First-principles data

We ran r2SCAN on the Mg-Zr-Ni compound MgZrNi4 (F-43m, cubic) and found that its volume is 13.1 Å³ per atom.

We ran r2SCAN on AuBiO2 (gold bismuth oxide) (P63/mmc, hexagonal) and found that its calculated smallest direct gap is 1.848 eV.

We ran HSE06 on M-Nb2O5 (I4/mmm, tetragonal) (uniaxially strained by -2% along [110]) and found that its volume is 13.9 Å³ per atom. Measurements on unstrained Nb2O5 (I4/mmm) find a volume of 14.29 Å³/atom (diffraction).

When AlB3As4 (R3m) (+3% uniaxial strain along [1-100], other dimensions held) is calculated with MS1, the calculated smallest direct gap is 0.994 eV.

When C9H5N (P-1, triclinic) (under 2 GPa pressure) is calculated with LDA (remark: doubtful), the mean electron mass is 2.58 electron masses.

We ran PBEsol on Mo4NbN4 (molybdenum niobium nitride) (I4/m, tetragonal) and found that its lowest optical phonon at the zone centre (negative if imaginary) is -133.4 cm⁻¹.

When La2MoO6 (lanthanum molybdenum oxide) (I-42m, tetragonal) is calculated with r2SCAN, the onset of strong absorption (10 per μm) is 4.494 eV, the reflectance at 589 nm is 13.28 %, the refractive index at 589 nm is 2.147, the extinction coefficient at 589 nm is 0.000, the refractive index at 193 nm is 2.423 and the extinction coefficient at 193 nm is 1.207.

When Ga5AlB2N8 (P3m1, trigonal) (under 6 GPa pressure) is calculated with PBEsol, the hole mass (harmonic mean over directions) is 0.663 m_e.

We ran PET-MAD-S 1.6 (machine-learned potential) on the Pt-Au-Ag compound PtAu4Ag4 (I4/mmm, tetragonal) and found that its lowest optical phonon at the zone centre (negative if imaginary) is 70.89 cm⁻¹.

We ran HSE06 on Ba2LaSbO6 (Fm-3m, cubic) (in the Ba2DySbO6 lattice) and found that its calculated band gap is 6.03 eV.

We ran r2SCAN on In2Sn (Fm-3m) and found that its density is 6.266 g/cm³, its mean distance to the nearest neighbour is 3.107 Å, its lattice constant a is 7.174 Å and its mean distance from the Sn site to its 8 nearest neighbours is 3.107 Å.

We ran vdW-DF on BaPtP6 (barium platinum phosphide) (C2/m, monoclinic) and found that its lowest optical phonon at the zone centre (negative if imaginary) is 42.55 cm⁻¹.